Computed values

RPBE against the same mixture gives LuAlO3 in R-3 (compare: mixture) an energy above the competing-phase mixture (RPBE) of 23 meV/atom. r²SCAN+rVV10 gives RbAgAc2Se4 in R-3m a volume per atom of 31.4 A^3/atom. rev-vdW-DF2 gives La2TeI2 in R-3m a formation energy per atom of -1.52 eV per atom. Experimentally, Sr2MnMoO6 ((NH4)3FeF6 type, Fm-3m) has a density of 5.516 g/cm³ (X-ray density). r2SCAN predicts that Sr2MnMoO6 in R-3 has a density of 5.53 g cm⁻³, a decomposition energy (negative if stable) of 0 meV/atom and a cohesion energy of 5.63 eV per atom. r2SCAN gives ZrRhAs in Pnma a shear modulus G of 88 GPa and an elastic modulus of 229 GPa. PBE predicts that TaMoN2 in P4/mmm has a formation energy per atom of -0.47 eV per atom. r2SCAN predicts that GdNi3B2 in P6/mmm has a formation energy per atom of -0.42 eV per atom. HSE06 predicts that RbLi3TiO4 in I4/m has a calculated minimum direct energy gap of 6.32 eV. r2SCAN gives NaSbTe2 in R-3m a magnetic moment per atom of 0.00 μB/atom. r2SCAN predicts that Hg2SiTe4 in I-4 has a magnetic moment per atom of 0.00 μB/atom. r²SCAN+rVV10 gives K2C7N10 in P1 a shear modulus G of 26 GPa and an elastic modulus of 65 GPa. Experimentally, As2TeSe2 (amorphous) has an optical gap of 1.01 eV (optical absorption edge). HSE06+D3 gives As2TeSe2 in Cm a calculated bandgap energy of 0.60 eV. PBEsol against the same mixture predicts that Na6MgS4 in P63mc (compare: mixture) has a PBEsol decomposition energy ΔE_decomp (compound minus competing-phase mixture) of -4 meV/atom. r2SCAN gives LiNiPdF6 in P4_2nm a density of 4.71 g cm⁻³, a decomposition energy (negative if stable) of 15 meV/atom and a cohesion energy of 3.85 eV per atom. r²SCAN+rVV10 gives CaCrSiS4 in I-4 a magnetic moment per atom of 0.00 μB/atom. Measurements on MgAl2S4 (Pnma) find a band gap of 4.33 eV (single crystal, 13 K, optical absorption). GW (G0W0 from HSE06) predicts that MgAl2S4 in Pc (start: HSE06) has a calculated bandgap energy of 5.92 eV.